First-principles data

AgPN2 (I-42d, No. 122)
functional: DFT-r2SCAN
shear modulus: 89 GPa
Young's modulus: 231 GPa

Rh2Sb (Pnma, No. 62)
functional: DFT-r2SCAN
formation energy: -0.36 eV/atom

LaGe3 (R-3m, No. 166)
functional: r2SCAN+rVV10
calculated band gap: 0.00 eV

ZnHfN2(11-20) (P3m1, No. 156)
functional: HSE06, as a correction to r2SCAN+rVV10
remark: a learned potential puts a cut that couldn't be used 0.16 J/m² lower
ionisation energy by HSE06 at the most stable face: 4.65 eV
electron affinity by HSE06: 1.29 eV

Ti5Ir3 (P4/mmm), (104) surface
functional: DFT-r2SCAN
work function: 4.48 eV

Mg2HgSe3(101) (Cc, No. 9)
functional: DFT-r2SCAN
surface energy: 0.42 J/m2

Sc2Ni2Sn (P4/mbm, No. 127)
functional: DFT-r2SCAN
elongation of the equilibrium shape: 1
flatness of the equilibrium shape: 1.122
share of the equilibrium shape on its main form of face: 35 %
mean surface energy of the equilibrium shape: 1.44 J/m²
formation energy of a 5 nm particle: -0.406 eV per atom
sphericity of the equilibrium shape: 0.96

In2V2O7 (Fd-3m, No. 227)
functional: DFT-HSE06
calculated least direct gap: 2.64 eV
density: 6.24 g/cm³
energy above competing phases: 91 meV/atom

Y3AlO6 (Cmc21, No. 36)
functional: DFT-r2SCAN
shear modulus: 71 GPa
Young's modulus: 184 GPa

Tl3GdI6 (C2, No. 5)
functional: DFT-r2SCAN
formation energy: -1.10 eV/atom

Bi2TeS5 (Pbam, No. 55)
functional: r2SCAN+rVV10
formation energy: -0.19 eV/atom

Ge5SbTe7(001) (Cm, No. 8)
functional: RPBE
surface energy: 0.00 J/m2

Sc3MgIn(100) (Cmcm, No. 63)
functional: DFT-r2SCAN
work function: 3.64 eV

RuSi2 (Cmce, No. 64)
functional: the study of doping limits (r2SCAN, against HSE06's band edges)
n-type doping limit below the conduction-band bottom: 0.13 eV
p-type doping limit above the valence-band top: -0.69 eV
lower doping limit: -0.69 eV

Hf2Au(001) (I4/mmm, No. 139)
functional: DFT-r2SCAN
work function: 4.52 eV

Sr2FeTaO6 (P21/c, No. 14)
functional: r2SCAN+U
volume: 12.5 Å³/atom
expt.: volume = 12.57 Å³/atom (diffraction)

Al2SbAs (I-42d, No. 122)
functional: r2SCAN+rVV10
magnetic moment: 0.00 μB/atom

Sr2AuN (Cmcm, No. 63)
functional: DFT-r2SCAN
shear modulus: 25 GPa
Young's modulus: 64 GPa

CdZn4Se4S (Imm2, No. 44)
functional: DFT-r2SCAN
calculated band gap: 1.75 eV

Ca4Sb2O9 (P-3c1)
functional: DFT-HSE06
calculated band gap: 4.87 eV

Ca2AgIn (Pmma)
functional: DFT-r2SCAN
density: 4.72 g/cm³
energy above competing phases: 17 meV/atom
states at Fermi level: 0.57 per eV per atom

InSb3Te6 (R-3m, No. 166), temperature: 300
functional: scattering in proportion to the density of states in r2SCAN with spin-orbit coupling
Seebeck coefficient without doping at 300 K, with scattering in proportion to the density of states: -99 μV/K

BaAs3(001) (C2/m, No. 12)
functional: r2SCAN+rVV10
work function: 2.20 eV

HgSbAs (P3m1, No. 156)
functional: r2SCAN+rVV10
density: 8.56 g/cm³
energy above competing phases: 59 meV/atom
cohesive energy: 2.15 eV/atom
states at Fermi level: 0.27 per eV per atom